{"formula": "Al3AsP2", "sg": "P-3m1, #164", "case": "(0001) in-plane biaxial strain of +1%", "xc": "PBEsol", "calculated VBM–CBM gap [eV]": 0.00}
{"formula": "HfZr2SiO8", "sg": "I-4", "case": "at 20 GPa", "xc": "HSE06@PBE", "calculated VBM–CBM gap [eV]": 6.29}
{"formula": "rock salt caesium bromide", "sg": "Fm-3m, #225", "xc": "PBE", "calculated VBM–CBM gap [eV]": 4.27, "experimental value": "CsBr (Pm-3m): band gap = 7.18 eV"}
{"formula": "Cr3MoO12", "sg": "I4mm, #107", "case": "external pressure of 6 GPa", "xc": "vdW-DF-cx", "remark": "doubtful", "calculated VBM–CBM gap [eV]": 0.00}
{"formula": "hexagonal boron nitride", "xc": "GW (G0W0@PBE)", "calculated VBM–CBM gap [eV]": 5.07, "experimental value": "band gap = 6.4 eV (hexagonal, approximate)"}
{"formula": "V3GaO6", "sg": "R3", "xc": "PW91", "calculated VBM–CBM gap [eV]": 0.00}
{"formula": "Al2LaO6Ti", "sg": "R32, #155", "case": "in the LaYAl2O6 lattice", "xc": "HSE06", "calculated VBM–CBM gap [eV]": 0.00}
{"formula": "zinc-blende AlAs", "sg": "F-43m", "case": "-3% biaxial strain in the (001) plane", "xc": "HSE06@PBE", "calculated VBM–CBM gap [eV]": 1.89, "experimental value": "unstrained AlAs (F-43m): band gap = 2.16 eV"}
{"formula": "3R-AgO2Sc", "xc": "HSEsol", "calculated VBM–CBM gap [eV]": 3.59, "experimental value": "optical gap = 3.8 eV (powder, diffuse reflectance)"}
{"formula": "BrCl2Na3", "sg": "P-6m2, #187", "xc": "GW (G0W0@PBE)", "calculated VBM–CBM gap [eV]": 6.47}
{"formula": "ordered ZnSn0.5Si0.5O3", "sg": "R3, #146", "case": "(0001) in-plane biaxial strain of -2.4%", "xc": "PBE0@PBE", "calculated VBM–CBM gap [eV]": 5.39}
{"formula": "BrNbSb", "sg": "P3m1, #156", "xc": "vdW-DF-cx", "calculated VBM–CBM gap [eV]": 0.00}
{"formula": "YScSi2O7", "sg": "C2", "xc": "GW (G0W0@PBEsol)", "calculated VBM–CBM gap [eV]": 7.46}
{"formula": "C4HfMoTi2", "sg": "C2/m, #12", "case": "-1.2% axial strain in the [010] direction", "xc": "rSCAN", "calculated VBM–CBM gap [eV]": 0.00}
{"formula": "Bi3Sc2Tl", "sg": "P-6m2, #187", "xc": "PBEsol", "calculated VBM–CBM gap [eV]": 0.00}
{"formula": "ordered AlSb0.75As0.25", "sg": "P-43m, #215", "xc": "PBEsol", "calculated VBM–CBM gap [eV]": 0.75}
{"formula": "ordered Ga0.5Al0.5N", "sg": "Pmn21, #31", "case": "(100) in-plane biaxial strain of +3%", "xc": "PBE0@PBE", "calculated VBM–CBM gap [eV]": 4.30}
{"formula": "berlinite (aluminum orthophosphate)", "case": "-1.5% axial strain in the [11-20] direction", "xc": "LDA", "calculated VBM–CBM gap [eV]": 5.83, "experimental value": "unstrained AlPO4 (phase not stated): optical gap = 8.1 eV"}
{"formula": "SnSi7", "sg": "Pmm2", "xc": "HSE06", "calculated VBM–CBM gap [eV]": 0.84}
{"formula": "ilmenite-type zinc tin trioxide", "sg": "R-3, #148", "xc": "PBE+D3(BJ)", "calculated VBM–CBM gap [eV]": 1.18, "experimental value": "optical gap = 3.7 eV (at an unstated temperature, by optical absorption)"}
{"formula": "S4SnTi", "sg": "P-3m1, #164", "xc": "GW (G0W0@PBE)", "calculated VBM–CBM gap [eV]": 1.14}
{"formula": "Cd4S6Si", "sg": "Cc, #9", "xc": "PBE", "calculated VBM–CBM gap [eV]": 1.53, "experimental value": "band gap = 2.75 eV (monoclinic)"}
{"formula": "Tl2TaNbO6", "sg": "P4/mmm", "xc": "r2SCAN", "calculated VBM–CBM gap [eV]": 0.27}
{"formula": "Au6Cs4S5", "sg": "P31m, #157", "case": "+1.5% axial strain in the [0001] direction", "xc": "PBE", "calculated VBM–CBM gap [eV]": 2.29}